Computed values

Within PBEsol, ordered CdS$_{0.75}$Te$_{0.25}$ (Cm) (-1% [100] uniaxial strain) is found to have a theoretical bandgap of 0.4 eV.
Within HSE06, CaCu2Si (R-3m) is found to have a theoretical bandgap of 0.0 eV.
ZnIn2SeS3 (Cm) was studied in PBEsol+U, where its hole effective mass (harmonic mean over directions) equals 0.394 m_e.
Within Stillinger-Weber (force field), ordered CdS$_{0.25}$Se$_{0.75}$ (P-43m) is found to have a cell volume per atom of 27 Å³/atom.
Within HSE06, LaAcCs$_{2}$Se$_{4}$ (P2/m) is found to have a crystal density of 5.227 g cm⁻³, a mean nearest-neighbour (NN) spacing of 3.219 Å, an a-axis length of 7.890 Å, a lattice constant b of 4.555 Å, a lattice constant c of 8.779 Å and a conventional-cell β of 107.4 °.
BaZrCu (P4/nmm) (on the lattice of BaZrPt) was studied in BLYP, where its average DOS within approximately ±0.2 eV of the Fermi level equals 1.323 states/eV per atom.
ZnGaAlSeTe3 (P1) was studied in SevenNet-l3i5 (machine-learned potential), where its incompressibility equals 31 GPa.
Within HISS, InScSSe (R3m) is found to have a theoretical bandgap of 0.7 eV.
Within r2SCAN, ordered YFe$_{2}$Si$_{1.5}$Ge$_{0.5}$ (Amm2) is found to have a lowest optical-branch frequency at the BZ center (negative for an imaginary mode) of 116.5 1/cm.
Within r2SCAN, Cu$_{5}$Pd (P-62m) is found to have an average DOS within approximately ±0.2 eV of the Fermi level of 0.330 states/eV per atom, an intraband plasma frequency ω$_{p}$ (isotropic average) of 7.454 eV, a ħω_p,ab of 7.711 eV, an intraband plasma frequency ω$_{p}$ (E ∥ c) of 6.912 eV, a directionally averaged resistivity–mean free path product of 8.017 10⁻¹⁶ Ω m² and a basal-plane ρλ of 7.422 10⁻¹⁶ Ω m².
ScNbFe4 (F-43m) was studied in HSE06, where its ΔH$_{f}$ equals -0.1 eV/atom.
ordered In$_{0.5}$Al$_{0.5}$P (P-4m2) (under biaxial strain of +1% in the (110) plane) was studied in DD-RSH-CAM, where its theoretical E$_{g}$^dir equals 2.315 eV. As measured, In0.5Al0.5P (zincblende random alloy, F-43m) has a smallest direct gap of 2.6 eV (film, low-temperature optical absorption).